Simulation summary

## PdSn in Pnma, +1% biaxial strain in the (010) plane
DFT-PBEsol results
volume: 19 Å³/atom
expt.: unstrained PdSn (Pnma): volume = 18.74 Å³/atom (diffraction)

## CaZnO₂ in P-6m2
DFT-r2SCAN results
incompressibility: 115 GPa

## antiperovskite Fe₃GaC
DFT (LDA) results
DOS within ~0.2 eV of E_F: 1.025 states/eV per atom
near-E_F spin polarization: -48.28 %
maximum local spin moment: 0.945 μ_B

## ordered Ga₀.₅Al₀.₅Sb in P-4m2, +3% strain along the [110] axis, no transverse cell relaxation
PET-OMat-S (machine-learned potential) results
softest optical mode frequency at q = 0 (negative if unstable): 59.71 cm⁻¹

## KYSn₂O₆ in Amm2, under 7.5 GPa
DFT-r2SCAN results
largest Y–ligand distance in the first coordination shell: 2.431 Å
volume strain ε_V: -4.486 %

## TiSiC₂ in P3m1, (11-20) in-plane biaxial strain of +1.6%
DFT (LDA) results
volume: 12 Å³/atom

## ordered Mn₃Al₀.₅Ga₀.₅C in Fm-3m, ferromagnetic order
DFT-PBE results
magnetic moment per atom: 0.8 μB per atom

## In3GaAl2N6 in Cm
MACE-MPA-0 (machine-learned potential) results
softest optical mode frequency at q = 0 (negative if unstable): 81.12 cm⁻¹

## AuBe in Pm-3m
DFT (LDA) results
incompressibility: 179 GPa

## Cu2O in Pn-3m, +1% biaxial strain in the (111) plane
DFT-PBE results
strain energy E_s: 0.358 meV/atom
mean biaxial stress (tension positive): 0.488 GPa

## Yb₂Ti₂O₇ in Fd-3m, +4.5% (001) biaxial strain, out-of-plane dimension fixed
HSEsol results
remark: 4f levels left out
computed E_gap: 3.8 eV

## PdSe in P63/mmc, +2% uniaxial strain along [0001]
PET-OMAD-S (machine-learned potential) results
volume: 18 Å³/atom
expt.: unstrained PdSe (P42/mbc): volume = 19.50 Å³/atom (153 K, diffraction)